compound, symmetry, case, method, remark, result, observed
L10 CoPt, P4/mmm, -, DFT-PBE, -, net moment 1.14 μB/atom, net moment 1.2 μB/atom
Ti4CdMgO8, #216, -, DFT-PBEsol, -, energy of formation -2.68 eV/atom, -
ordered Hf0.5Ti0.5N, #5, -, PET-MAD-S 1.6 (machine-learned potential), -, shear modulus (Hill average) 137.7 GPa; Young's modulus (Hill average) 345.1 GPa; Poisson's ratio (Hill average) 0.253; longitudinal speed of sound in a polycrystal 6.487 km/s; transverse speed of sound in a polycrystal 3.729 km/s; elastic Debye temperature 560.1 K, -
ordered Hf0.5Zr0.5O2, #4, -, DFT-PBE, -, calculated band gap 4.09 eV, -
ordered Sn0.5Si0.5O2, #7, under biaxial strain of +2% in the (001) plane, DFT-PBEsol, -, "energy relative to the unstrained cell 2.682 meV/atom; mean in-plane stress, positive in tension 1.352 GPa", -
Mn2CaS3, #164, -, DFT-PBEsol, -, net moment 1.59 μB/atom, -
SnCdO2, #129, -, DFT (LDA), -, hole mass (harmonic mean over directions) 0.679 m_e, -
HfO2, #154, -, SCAN, -, calculated band gap 4.89 eV, HfO2 (phase not stated): band gap 5.68 eV (approximate value)
Mn4KF13, #82, -, PBE+U, -, net moment 0.89 μB/atom, -
ZrSSe, #164, -, r2SCAN+D3(BJ), -, volume 24.1 Å³/atom, -
VTiGe2Si2, #22, applied [001]–[100] shear of +2.25%, DFT-PBEsol, -, mean distance to the nearest neighbour 2.530 Å; shortest distance from Si to its first shell of neighbours 2.520 Å; longest distance from Si to its first shell of neighbours 2.765 Å, -
TaGe2Sb, #156, -, rev-vdW-DF2, -, volume 24.7 Å³/atom, -
Cd2SrS3, #65, -, AM05, -, volume 25.4 Å³/atom, -
CdZn2Se3, P3m1, -, PET-MAD-S 1.6 (machine-learned potential), -, volume 24.7 Å³/atom, -
CsRbSnI6, F-43m, +2.25% uniaxial strain along [111], PBEsol+D3(BJ), -, "energy relative to the unstrained cell 1.714 meV/atom; uniaxial stress, positive in tension 0.623 GPa", -
ordered Sc0.5Ga0.5N, #156, under biaxial strain of -1% in the (11-20) plane, DFT-PBE, without LO-TO splitting, top optical phonon 607 cm-1, -
ScYO3, #167, -, DFT (r2SCAN), -, lattice constant a 5.647 Å; lattice constant c 13.61 Å; density 4.822 g/cm³; mean distance to the nearest neighbour 2.106 Å; shortest distance from Sc to another atom 2.086 Å, "ScYO3 (perovskite, Pnma): density 4.931 g/cm³ (from unit-cell volume)"
SnCu6Sb, #25, -, DFT-PBE, -, volume 14.9 Å³/atom, -
Sr4As2O, #139, uniaxially strained by +3% along [110], HSE06@PBE, -, calculated band gap 1.87 eV, -
ordered In0.5Ga0.5As, #8, -, MACE-MPA-0 (machine-learned potential), -, volume 26.7 Å³/atom, -
AlScO3, #155, uniaxially strained by +1% along [0001], DFT-PBEsol, doubtful, hole mass (harmonic mean over directions) 1.711 m_e, -
AlCuRbN2, #115, +1% biaxial (001) strain at constant perpendicular cell length, DFT-PBE, doubtful, "mean in-plane stress, positive in tension 1.260 GPa", -
NbLiO3, #12, under biaxial strain of -1% in the (001) plane, DFT-PBE, -, lattice constant a 5.040 Å; lattice constant b 9.662 Å; lattice constant c 5.142 Å; density 3.993 g/cm³; mean distance to the nearest neighbour 1.976 Å; shortest distance from O to its first shell of neighbours 1.951 Å, "unstrained NbLiO3 (trigonal, R3c): density 4.64 g/cm³ (X-ray density)"
C14 Laves phase Fe2Ti, #194, -, EAM (force field), -, volume 13.3 Å³/atom, volume 13.00 Å³/atom (diffraction)